Q: What does r²SCAN give for Ba₂HfPbO₆ in P4/mmm?
A: The me* is 0.21 m_e.

In experiments on AlN (P63mc), the band gap is 6.19 eV (7 K).
Q: What does HSE06+D3(BJ) give for rock salt AlN?
A: The theoretical band gap is 6.00 eV.

Q: What does TPSS give for SrMnSbF in P4/nmm (uniaxial strain ε = +3% along [001])?
A: The highest spin magnetic moment among all atomic sites is 3.641 μ_B.

Task: estimate the SCAN result for Pb2ZrSnO6 in Amm2.
Answer: theoretical band gap 2.90 eV

Q: What does r²SCAN give for an atomically thin sheet of ordered Ge₀.₅Sn₀.₅Se₂ (same cell size and shape as ZrSnSe₄)?
A: The electron affinity χ is 5.73 eV.

Q: What does HSE give for an atomically thin sheet of PbCl₂?
A: The VBM depth below vacuum is 7.93 eV.

Q: What does rVV10 give for GaInNSb in R3m?
A: The formation enthalpy is -0.06 eV per atom.

Task: estimate the HSE06@PBE result for CaMg₂Sb₂ in P3̄m1 (uniaxial strain ε = +0.5% along [112̄0]).
Answer: theoretical Eg (direct) 1.941 eV

Q: What does DFT-LDA give for MoCrC₂Se₂ in P2/m?
A: The DOS near EF (about ±0.2 eV) is 0.474 states/eV per atom.

In experiments on SnO2 (P42/mnm), the band gap is 3.3 eV (powder, diffuse-reflectance absorption edge).
Q: What does r²SCANh give for SnO2 in Fd-3m?
A: The theoretical Eg (direct) is 3.397 eV.

Task: estimate the GGA-PBE result for AuAlAsI in R3m ((0001) biaxial strain, ε = -0.8%).
Answer: average volume per atom 28.1 Å3/atom

Q: What does PBE+D3(BJ) give for Ga₂AsN in P4̄m2?
A: The theoretical band gap is 0.00 eV.

Task: estimate the GGA-PBEsol result for YGaAl₆N₈ in C2/m.
Answer: average volume per atom 9.4 Å3/atom

Task: estimate the r²SCAN+rVV10 result for AlB₃N₂As₂ in P3m1.
Answer: average volume per atom 12.0 Å3/atom

Task: estimate the PET-OMat-S (machine-learned potential) result for Ru2PdNi2Si10 in R3m (remark: without LO-TO splitting).
Answer: top zone-centre optical mode 351 1/cm

Task: estimate the rSCAN result for anti-NiAs-type NbN ((0001) biaxial strain, ε = +1%).
Answer: DOS near EF (about ±0.2 eV) 0.201 states/eV per atom, mean Fermi velocity ⟨vF⟩ 4.472 10⁵ m/s, energy difference ΔE with respect to the unstrained lattice 4.672 meV per atom and average in-plane normal stress (+ tensile, − compressive) 7.036 GPa

Measurements on unstrained YF3 (Pnma) find a volume of 11.95 Å³/atom (diffraction).
Task: estimate the PET-OMAD-S (machine-learned potential) result for YF₃ in Pnma ((001) biaxial strain, ε = +3%).
Answer: average volume per atom 12.1 Å3/atom

Task: estimate the GGA-PBEsol result for W2MoGe2Si4 in Cm (-4.5% uniaxial strain along [010]).
Answer: DOS near EF (about ±0.2 eV) 0.205 states/eV per atom, energy difference ΔE with respect to the unstrained lattice 33.60 meV per atom and uniaxial stress (tension positive) -16.94 GPa

Task: estimate the rev-vdW-DF2 result for 1T-MoTe₂ (P = 1 GPa).
Answer: DOS near EF (about ±0.2 eV) 0.396 states/eV per atom, mean Fermi velocity ⟨vF⟩ 3.380 10⁵ m/s and H − H(2H, trigonal prismatic) 170.9 meV per atom

Measurements on Ca2GeO4 (Pnma) find a volume of 14.46 Å³/atom (295 K, diffraction).
Q: What does MACE-MPA-0 (machine-learned potential) give for Ca₂GeO₄ in P2₁/c?
A: The average volume per atom is 14.9 Å3/atom.

Q: What does PBE+U give for NaLa₂VO₆ in C2/m?
A: The average volume per atom is 14.8 Å3/atom.

Task: estimate the DFT-LDA result for In₂Ga₂P₃As in Pmm2.
Answer: me* 0.05 m_e

Task: estimate the HSE result for Sr₂ZrO₄ in I4/mmm (same cell size and shape as Sr₂VO₄).
Answer: theoretical Eg (direct) 5.335 eV

Q: What does GGA-PBEsol give for Bi₄PO₄Br in C2/m (remark: doubtful: the gap is so narrow that the bands may be inverted)?
A: The me* is 0.14 m_e.